With r2SCANh, we obtain for BaCaLaBiO6 in Cmme (no spin) an energy of formation of -2.61 eV/atom.
With DFT (r2SCAN), we obtain for Mg8Hg3ReS12 in P1 an energy of formation of -1.03 eV/atom.
When DyFeO3 (Pnma) is measured, the formation enthalpy is -1370 kJ/mol (298.15 K, solid-state electrochemical cells and DSC). Calculations on DyFeO3 in Pnma with DFT (r2SCAN) yield an energy of formation of -2.84 eV/atom.
With DFT (PBEsol), we obtain for orthorhombic B7 Mg1 in Imma an energy of formation of -0.14 eV/atom.